Computed values

Calculations on alpha-KrF<sub>2</sub> (2 GPa) with rVV10 yield a cell volume per atom of 16.6 Å³ per atom.
With r2SCAN meta-GGA, we obtain for rhombohedral Mn1 Na2 O6 Te1 (space group R3, #146) (antiferromagnetic order between adjacent (10-10) planes) a cell volume per atom of 11.9 Å³ per atom.
With SevenNet-0 (machine-learned potential), we obtain for PdInF6 (space group P-1) (-2.4% uniaxial strain along [100]) a cell volume per atom of 14.3 Å³ per atom.
Calculations on orthorhombic B1 Pd2 (space group Pnnm, #58) ((001) in-plane biaxial strain of +1.5%) with r2SCAN meta-GGA yield a cell volume per atom of 12.9 Å³ per atom. As measured, unstrained B1 Pd2 (Pnnm) has a volume of 12.47 Å³/atom (diffraction).
With r2SCAN meta-GGA, we obtain for Cu3AsCl3 (space group Pm) a cell volume per atom of 21.2 Å³ per atom.
With rSCAN, we obtain for tetragonal C2 Cu1 Rb1 (space group P4<sub>2</sub>/mmc, #131) a cell volume per atom of 24.9 Å³ per atom. In the lab, it shows a volume of 25.13 Å³/atom (diffraction).
Calculations on orthorhombic Hf2 O1 Sn1 (space group Fdd2, #43) with HSE06 hybrid DFT yield a cell volume per atom of 18.2 Å³ per atom.
Calculations on tetragonal Ge1 Hf1 O4 (space group I4<sub>1</sub>/amd, #141) with PBEsol+U yield a cell volume per atom of 11.6 Å³ per atom. Experimentally, Ge1 Hf1 O4 (I41/a) has a volume of 10.34 Å³/atom (diffraction).
Calculations on LiGaS2 (space group Fdd2) with PET-OMat-S (machine-learned potential) yield a cell volume per atom of 20.5 Å³ per atom. In experiments on LiGaS2 (Pna21), the volume is 19.90 Å³/atom (diffraction).
With MACE-MPA-0 (machine-learned potential), we obtain for In2Al2SbAs3 (space group P3m1) a cell volume per atom of 28.1 Å³ per atom.
With r2SCAN meta-GGA, we obtain for Ba2HfZrF12 (space group C222) (+1% biaxial strain in the (100) plane) a cell volume per atom of 15.1 Å³ per atom.
Calculations on tetragonal As1 Mn1 W1 (space group P4/nmm, #129) with PET-OMat-S (machine-learned potential) (remark: not the ground state) yield a cell volume per atom of 15.8 Å³ per atom.
With HSE06 hybrid DFT, we obtain for La3In2Ga (space group P-3m1) (+1.6% biaxial strain in the (11-20) plane) a cell volume per atom of 30.3 Å³ per atom.
Calculations on trigonal F9 Fe1 Ti2 (space group P-3m1, #164) with CHGNet 0.3.0 (machine-learned potential) yield a cell volume per atom of 15.7 Å³ per atom.
Calculations on Ru6CuRhAl16 (space group C2/m) (+3% biaxial strain in the (001) plane) with GGA-PBEsol yield a cell volume per atom of 14.2 Å³ per atom.
Calculations on hexagonal Lu3 O1 (space group P6<sub>3</sub>/mcm, #193) with r2SCAN meta-GGA yield a cell volume per atom of 21.5 Å³ per atom.
Calculations on CuBi (space group Pmma) with rev-vdW-DF2 yield a cell volume per atom of 21.8 Å³ per atom.
With HSE06 hybrid DFT, we obtain for rhombohedral Ga1 In7 P5 Sb3 (space group R3m, #160) ((0001) in-plane biaxial strain of +0.75%) a cell volume per atom of 28.6 Å³ per atom.
With r2SCAN meta-GGA, we obtain for tetragonal Br1 Cl1 Cu4 P2 (space group I-4, #82) a cell volume per atom of 19.2 Å³ per atom.
Calculations on orthorhombic Mo1 S1 Te1 (space group Imma, #74) with MACE-MPA-0 (machine-learned potential) yield a cell volume per atom of 20.7 Å³ per atom.
With vdW-DF3-opt1, we obtain for cubic Ba3 Bi1 O1 (space group Pm-3m, #221) ((111) in-plane biaxial strain of -1%) a cell volume per atom of 31.0 Å³ per atom.
With OFR2, we obtain for sphalerite-type CdSe a cell volume per atom of 28.2 Å³ per atom. Experiment gives CdSe (P63mc) a volume of 28.05 Å³/atom (diffraction).
With GGA-PBEsol, we obtain for IrCo2Cu2Al (space group Imm2) (at 12 GPa) a cell volume per atom of 11.5 Å³ per atom.
Calculations on monoclinic Ag1 Au1 Pd4 Sn4 (space group Pm, #6) with MACE-MPA-0 (machine-learned potential) yield a cell volume per atom of 20.1 Å³ per atom.
With r2SCAN meta-GGA, we obtain for orthorhombic Al4 Ga2 P7 Sc1 (space group Imm2, #44) a cell volume per atom of 21.2 Å³ per atom.
With MACE-MPA-0 (machine-learned potential), we obtain for monoclinic Ni2 Pt2 Rh1 (space group C2/m, #12) a cell volume per atom of 13.7 Å³ per atom.
With MACE-MPA-0 (machine-learned potential), we obtain for TiCuAgF8 (space group P3m1) (at 12 GPa) a cell volume per atom of 12.1 Å³ per atom.
Calculations on rhombohedral Ga1 In6 Sb7 (space group R3, #146) with HISS yield a cell volume per atom of 33.4 Å³ per atom.
Calculations on C4H11NO2S (space group Pmn21) with r2SCAN+D3(BJ)-ATM yield a cell volume per atom of 8.6 Å³ per atom. Measurements on C4H11NO2S (Pmn21) find a volume of 8.89 Å³/atom (100 K, diffraction).
Calculations on beta-MgMoO<sub>4</sub> ((001) in-plane biaxial strain of -2.25%) with PET-OMAD-S (machine-learned potential) yield a cell volume per atom of 13.0 Å³ per atom. As measured, unstrained MgMoO4 (C2/m) has a volume of 13.23 Å³/atom (293 K, diffraction).
Calculations on orthorhombic Ba1 Pd1 S2 (space group Cmcm, #63) with r2SCAN meta-GGA yield a cell volume per atom of 25.8 Å³ per atom.
With GGA-PBEsol, we obtain for monoclinic Al3 As6 B1 Ga2 (space group Cm, #8) ((010) in-plane biaxial strain of -1.2%) a cell volume per atom of 21.0 Å³ per atom.